According to PBE, HfGeSi2O8 in C222 has a calculated bandgap energy of 3.58 eV.

At the optB88-vdW level, a sheet of Hf3ZrSe8 in C2/m (1 layer) shows a calculated bandgap energy of 0.69 eV.

According to PBEsol, Ta incorporated on the Ti sublattice in n = 2 Ruddlesden–Popper Ti2Sr3O7 (1 out of 4) has a lattice parameter a of 3.931 Å, an average bond length at the dopant site (6 nearest neighbors) of 1.979 Å and a volume change per atom of 2.416 %.

At the PBE level, a (0001) slab of rhombohedral AlVO3 in R-3, no. 148 (13.6 Å thick) shows an electronic density of states near the Fermi level (within about 0.2 eV) of 0.661 states/eV per atom, a spin polarization near the Fermi level of 100 % and a maximum site-projected spin moment of 2.014 μ_B.

According to r²SCAN, Ni substituting for Cu in delafossite CuInO2 in R-3m (1 in 7) has a lattice parameter a of 3.314 Å, a lattice constant c of 17.38 Å, an average bond length at the dopant site (2 nearest neighbors) of 1.816 Å and a volume change per atom of 0.113 %.

At the LDA level, monoclinic ordered Hf0.8Ti0.2Se2 in C2/m, no. 12 (remark: doubtful: it includes the strain energy of another functional's geometry) shows a ΔH_f of -1.32 eV/atom.

According to PBE+D3(BJ), a 2D sheet of hexagonal MoSSe in P63mc, no. 186 (number of layers: 2) (remark: doubtful) has a VBM depth below vacuum of 4.46 eV.

According to PBEsol, the (100) surface of AgAuS in Cmcm (6.7 Å film) has a calculated bandgap energy of 0.79 eV.

According to LDA, Mo incorporated on the Ta sublattice in tetragonal TaAgCu2Se4 in P-42m, no. 111 (1 out of 4) has a total spin magnetic moment of the cell of 1 μ_B and a maximum site-projected spin moment of 0.653 μ_B.

At the PBE+D3 level, Se substituting for As (site 5 of 6) in In2AlAs3 in P3m1 (1 in 24) (remark: doubtful: it includes the strain energy of another functional's geometry) shows a substitutional energy of -0.20 eV.

At the PET-OMAD-S (machine-learned potential) level, monoclinic Al2In2AsP2Sb in Pm, no. 6 shows a ΔH_f of -0.24 eV/atom.

Experimentally, bulk SiO2 (P42/mnm) has an optical gap of 8.75 eV (single crystal, 290 K, optical absorption threshold). According to HSE06@PBE, a (100) slab of rutile-type SiO2 (10.6 Å thick) has a calculated direct gap E_g,dir of 6.519 eV.

At the PBEsol+D3(BJ) level, neutral antisite S on the Hg sublattice in tetragonal ordered Hg0.25Zn0.75S in P-4m2, no. 115 (biaxial ε_∥ = +1.2%, (001) plane in the ordered lattice's basis, cell size 32 atoms, μ_i at pure-element values) (remark: doubtful: it includes the strain energy of another functional's geometry) shows a formation enthalpy of 1.96 eV.

According to MACE-MPA-0 (machine-learned potential), a (100) slab of monoclinic Ti4CN in C2/m, no. 12 (4.5 Å thick) has an E_surf of 1.98 J m⁻².

According to PBEsol, orthorhombic WSiGe in Pmmn, no. 59 has a cell volume per atom of 14.2 Å3/atom.

According to SCAN, B incorporated on the Si sublattice (next to 4 Si) in trigonal ordered Si0.5Ge0.375Sn0.125 in P3m1, no. 156 (1 out of 16) (remark: doubtful: it includes the strain energy of another functional's geometry) has a substitutional energy of 0.92 eV.

According to PBEsol, a neutral Cr-site vacancy in rhombohedral CrCuS2 in R3m, no. 160 ((0001)-oriented, in-plane biaxial strain of +3%, supercell size 28 atoms) has a mean outward NN displacement Δr around the defect of 0.044 Å and a maximum change in position of a host atom of 0.292 Å.

According to LDA, trigonal SnScGeSbS5 in P3m1, no. 156 has a calculated bandgap energy of 0.62 eV.

At the BLYP level, a (100) slab of orthorhombic SnCuNi2 in Ama2, no. 40 (4.2 Å thick) (remark: doubtful) shows an electronic density of states near the Fermi level (within about 0.2 eV) of 0.601 states/eV per atom.

According to PBEsol, Y incorporated on the Lu sublattice in rhombohedral ScLuB2S6 in R-3, no. 148 (1 out of 4) has a calculated maximum gap around the Fermi energy of 1.574 eV and a calculated HOMO-LUMO gap of 1.574 eV.

At the PBE level, a (100) slab of R-Nb2O5 in C2/m, no. 12 (6.5 Å thick) shows a mean nearest-neighbour distance of 1.854 Å, a film thickness (nucleus to nucleus) of 4.611 Å and a shortest interatomic distance of 1.784 Å.

According to PBE, TiMoAl10 in R-3 has an electronic density of states near the Fermi level (within about 0.4 eV) of 0.397 states/eV per atom.

According to LDA, TaMoN2 in P-3m1 has an electronic density of states near the Fermi level (within about 0.2 eV) of 0.384 states/eV per atom and an average Fermi velocity of 6.290 10⁵ m/s.

At the PBEsol level, a (10-10) slab of rhombohedral AlNi in R-3m, no. 166 (6.2 Å thick) shows a mean nearest-neighbour distance of 2.408 Å, a film thickness (nucleus to nucleus) of 5.242 Å and a shortest interatomic distance of 2.379 Å.

According to LDA, a (10-10) slab of hexagonal NbSiC2 in P63mc, no. 186 (11.0 Å thick) has an electronic density of states near the Fermi level (within about 0.2 eV) of 0.277 states/eV per atom.

According to r2SCAN+rVV10, orthorhombic Sn2AsBr in Pmn21, no. 31 has an electron effective mass m* of 0.24 m0.

At the HSE06 level, a 2D sheet of TaS2 (remark: doubtful: this k-mesh is coarse for a metal) shows a WF of 6.02 eV.

According to PBEsol, orthorhombic SnTiS4 in Imma, no. 74 has an arithmetic mean of the Voigt and Reuss shear moduli of 25.65 GPa, a Young's modulus (Voigt–Reuss–Hill average) of 63.99 GPa, a VRH Poisson's ratio of 0.247, a v_L (polycrystal) of 4.454 km/s, an isotropic aggregate V_S of 2.581 km/s and an elastic Debye temperature θ_D of 308.2 K.

According to r²SCAN, neutral antisite Ga on the As sublattice (site 1 of 2) in trigonal Ga3PAs2 in P3m1, no. 156 (24-atom supercell under +0.5% (0001) biaxial strain ({111} of the parent cubic lattice), pure-element chemical potentials) (remark: doubtful: it includes the strain energy of another functional's geometry) has a formation enthalpy of 2.02 eV.

According to MACE-MPA-0 (machine-learned potential), a (100) slab of tetragonal AlIn2Sb3 in I-4m2, no. 119 (4.6 Å thick) has an E_surf of 0.37 J m⁻².

At the PET-OMAD-S (machine-learned potential) level, a 2D sheet of ordered SiAs0.5P0.5 shows an E_mix (reference: SiP and SiAs sheets of the same type) of 2.902 meV per atom.

According to PBE+D3(BJ), a (010) slab of monoclinic Al3Cu2 in C2/m, no. 12 (13.1 Å thick) (remark: doubtful: it includes the strain energy of another functional's geometry) has an E_surf of 1.63 J m⁻².